1. Sb3AsS6 in No. 26: r2SCAN+rVV10 bulk modulus 28 GPa
2. MgGaF5 in No. 20: r2SCAN bulk modulus 89 GPa
3. O'3-sodium nickelate: r2SCAN+U bulk modulus 126 GPa [lab value: bulk modulus = 119.6 GPa (monoclinic Jahn-Teller distorted layered, 290 K, high-pressure neutron powder diffraction)]
4. ZrNbC2 in No. 166: PBEsol bulk modulus 279 GPa